DFT results

| crystal | space group | system | theory | remark | result | measured |
|---|---|---|---|---|---|---|
| zircon-type TiSiO4 | - | - | GGA-PBEsol | - | direction-averaged lattice contribution to the thermal conductivity at 300 K 9.697 W/(m K); 300 K lattice thermal conductivity (LTC) transverse to the c axis 9.930 W/(m K); κph ∥ c at 300 K 9.229 W/(m K); directionally averaged lattice thermal conductivity at 300 K without isotope scattering 9.757 W/(m K) | - |
| B5N4P | I-4 | +2.4% uniaxial strain along [001], other dimensions held | r2SCAN meta-GGA | - | calculated Eg^dir 3.901 eV | - |
| Lu2PdAg | P4/mmm | +0.5% uniaxial strain along [110] | r2SCAN meta-GGA | - | unit-cell parameter a 3.470 angstrom; unit cell dimension c 6.995 angstrom; calculated density 11.12 g/cc; nearest-neighbor distance averaged over all atoms 2.986 angstrom; minimum first-shell distance around Pd 2.966 angstrom; maximum first-shell bond length around palladium 2.979 angstrom | - |
| WTa2SiC4 | P3m1 | - | HSEsol | - | cell volume per atom 12.6 A^3/atom | - |
| Sb4AlNAs4 | I-4 | under uniaxial strain of -1% in the [110] direction | GGA-PBEsol | - | calculated Eg 0.00 eV | - |
| Tl2AgAsTe2 | I-4m2 | - | PET-MAD-S 1.6 (machine-learned potential) | without LO-TO splitting | highest phonon wavenumber at q = 0 (without LO–TO splitting) 177 cm-1 | - |
| Ga2SiS | I-42d | - | GGA-PBEsol | without LO-TO splitting | highest phonon wavenumber at q = 0 (without LO–TO splitting) 407 cm-1 | - |
| Ti3Se4Te2 | P3m1 | - | r²SCAN+D3(BJ) | without LO-TO splitting | highest phonon wavenumber at q = 0 (without LO–TO splitting) 316 cm-1 | - |
| Zn3Hg2Se2Te3 | R3m | - | GGA-PBEsol | - | lowest zone-center optical phonon frequency (negative if imaginary) 16.68 cm-1; direction-averaged lattice contribution to the thermal conductivity at 300 K 1.055 W/(m K); 300 K lattice thermal conductivity (LTC) transverse to the c axis 1.372 W/(m K); directionally averaged lattice thermal conductivity at 300 K without isotope scattering 1.069 W/(m K) | - |
| CaAlSiN3 | P21 | - | HSEsol | - | calculated Eg 4.68 eV | CaAlSiN3 (alloy, Cmc21): band gap = 5.0 eV |
| InTiSeS | R3m | - | GGA-PBEsol | - | density of states within about 0.2 eV of the Fermi energy 0.527 states/eV per atom; mean Fermi speed 4.041 10⁵ m/s; intraband plasma frequency ωp (isotropic average) 3.596 eV; intraband plasma energy for polarisation parallel to the basal plane 4.126 eV; ħω_p,c 2.178 eV; ρ × λ (directional average) 18.21 10⁻¹⁶ Ω m² | - |
| Sn2CdZnMg2O8 | Imm2 | - | SevenNet-l3i5 (machine-learned potential) | without LO-TO splitting | highest phonon wavenumber at q = 0 (without LO–TO splitting) 646 cm-1 | - |
| Cd3MgSe4 | P-43m | - | SCAN | doubtful: it includes the strain energy of another functional's geometry | enthalpy of formation -0.88 eV per atom | - |
| MgAgI3 | R-3 | - | r2SCAN meta-GGA | - | static dielectric constant ε0 7.1 | - |
| YAP (AlYO3) | - | (001) in-plane biaxial strain of -2.4% | GGA-PBEsol | - | lowest zone-center optical phonon frequency (negative if imaginary) 130.4 cm-1; average ε∞ 4.184; directionally averaged long-wavelength refractive index 2.046 | unstrained AlYO3 (Pnma): refractive index = 1.95 (single crystal, at 370 nm, Ce-activated); unstrained AlYO3 (orthorhombic distorted perovskite (Pbnm), Pnma): electronic permittivity = 3.677 (single crystal, along a, 300 K, spectroscopic ellipsometry) |
| Sr4BaO5 | C2/m | - | r2SCAN meta-GGA | - | lowest zone-center optical phonon frequency (negative if imaginary) 78.19 cm-1; direction-averaged lattice contribution to the thermal conductivity at 300 K 4.446 W/(m K); directionally averaged lattice thermal conductivity at 300 K without isotope scattering 4.453 W/(m K) | - |
| Pd5Hf | Cmmm | - | r2SCAN meta-GGA | - | lowest zone-center optical phonon frequency (negative if imaginary) 109.0 cm-1 | - |
| Y5P | C2/m | - | r2SCAN meta-GGA | - | density of states within about 0.4 eV of the Fermi energy 1.222 states/eV per atom; highest Gamma-point phonon wavenumber of the calculated cell 342.9 cm-1 | - |
| ZrBaN2 | P4/nmm | - | PBEsol on HSE06 bands+SOC | - | μn (directional avg., T = 300 K) 82.58 cm²/Vs; electron mobility perpendicular to the c axis at 300 K 123.8 cm²/Vs; c-axis electron mobility at 300 K 0.112 cm²/Vs; directionally averaged hole mobility at 300 K 45.48 cm²/Vs; 300 K ab-plane hole mobility μh 61.67 cm²/Vs; c-axis hole mobility at 300 K 13.09 cm²/Vs | - |
| AlGaPtRu | F-43m | - | MACE-MPA-0 (machine-learned potential) | without LO-TO splitting | highest phonon wavenumber at q = 0 (without LO–TO splitting) 266 cm-1 | - |
| CdBaO2 | R-3m | - | GGA-PBEsol | - | mh* (harmonic average over directions) 0.899 m0; polycrystalline shear modulus in the Voigt-Reuss-Hill approximation 16.64 GPa; elastic constant C11 132.1 GPa; elastic constant C12 101.1 GPa; elastic constant C13 72.25 GPa | - |
| AlB3P2As2 | P3m1 | - | r2SCAN meta-GGA | - | unit-cell parameter a 3.405 angstrom; unit cell dimension c 11.66 angstrom; calculated density 3.846 g/cc; nearest-neighbor distance averaged over all atoms 2.059 angstrom; minimum first-shell distance around B 1.981 angstrom; maximum first-shell bond length around boron 2.091 angstrom | - |
| Zn2AgAu3 | P4/mmm | - | GGA-PBEsol | - | incompressibility 142 GPa | - |
| Ca3SnSe4 | P4/mmm | at 1 GPa | HSE06 hybrid DFT | - | calculated Eg 0.67 eV | - |